Calculations on BiSbS₄ (space group P6̄m2, No. 187) with PET-MAD-S 1.6 (machine-learned potential) yield an average volume per atom of 23.5 A^3/atom.

Calculations on L12 TiRh₃ with DFT (PBE) yield an average volume per atom of 14.3 A^3/atom. Experimentally, it has a volume of 13.96 Å³/atom (diffraction).

With DFT (r2SCAN), we obtain for KSrZrNbO₆ (space group F4̄3m, No. 216) an average volume per atom of 13.6 A^3/atom.

Calculations on CdSnO₂ (space group P4mm, No. 99) with rev-vdW-DF2 yield an average volume per atom of 17.4 A^3/atom.

With SevenNet-0 (machine-learned potential), we obtain for paraelectric LiNbO₃ (space group R3̄c, No. 167) (under biaxial strain of -1.5% in the (0001) plane) an average volume per atom of 11.0 A^3/atom. When unstrained LiNbO3 (R-3c) is measured, the volume is 10.29 Å³/atom (diffraction).

With DFT (PBEsol), we obtain for Zn₂SSe (space group P3m1, No. 156) an average volume per atom of 20.7 A^3/atom.

Calculations on Ta₂GeC (space group P3m1, No. 156) with r2SCAN+SOC yield an average volume per atom of 17.0 A^3/atom.

With revPBE, we obtain for Hg₃SSeTe (space group P3m1, No. 156) an average volume per atom of 32.2 A^3/atom.

With PET-OMat-S+D3(BJ) (machine-learned potential), we obtain for zinc-blende HfC (+3% axial strain in the [001] direction) an average volume per atom of 15.7 A^3/atom.

Calculations on ZrTi₃O₈ (space group C222, No. 21) (under biaxial strain of +0.8% in the (010) plane) with PET-MAD-S 1.6+D3(BJ) (machine-learned potential) yield an average volume per atom of 12.1 A^3/atom.

Calculations on Cd₂SeTe (space group P6̄m2, No. 187) (3 GPa) with DFT (PBE) yield an average volume per atom of 25.0 A^3/atom.

With MACE-MPA-0 (machine-learned potential), we obtain for B₂AlN₃ (space group Cm, No. 8) an average volume per atom of 7.4 A^3/atom.

With PET-MAD-S 1.6 (machine-learned potential), we obtain for ZrTiO₄ (space group I4̄m2, No. 119) (under biaxial strain of +2% in the (001) plane) an average volume per atom of 13.0 A^3/atom.

Calculations on Eu6Zn15Al8Si (space group Fm-3m) with PBE+U yield an average volume per atom of 19.7 A^3/atom.

With DFT (PBEsol), we obtain for Sn₂GeSiO₈ (space group Cmm2, No. 35) an average volume per atom of 10.3 A^3/atom.

With DFT (PBEsol), we obtain for Ba4Zr2SnPbO12 (space group I4/mmm) an average volume per atom of 14.7 A^3/atom.

Calculations on TiCoAl₂ (space group P3m1, No. 156) with DFT (PBE) yield an average volume per atom of 14.7 A^3/atom.

With MACE-MPA-0 (machine-learned potential), we obtain for Hf3TiO8 (space group Amm2) an average volume per atom of 11.0 A^3/atom.

Calculations on Ir2TlPb2 (space group P-3m1) (-1.2% uniaxial strain along [0001]) with PET-OMat-S (machine-learned potential) yield an average volume per atom of 22.6 A^3/atom.

Calculations on Li₂Au (space group R3m, No. 160) with rev-vdW-DF2 yield an average volume per atom of 16.9 A^3/atom.

With DFT (PBEsol), we obtain for Ga3Al5N3As5 (space group Cm) (+0.5% biaxial strain in the (100) plane) an average volume per atom of 18.6 A^3/atom.

Calculations on α-PbO with PBE+D3(BJ) yield an average volume per atom of 20.2 A^3/atom. In experiments on it, the volume is 19.63 Å³/atom (78 K, diffraction).

Calculations on Cd2HgTe3 (space group Imm2) with DFT (PBE) yield an average volume per atom of 36.5 A^3/atom.

Calculations on La₂LuAlO₆ (space group R3̄, No. 148) (under biaxial strain of -1.5% in the (0001) plane) with PET-OMat-S (machine-learned potential) yield an average volume per atom of 12.7 A^3/atom.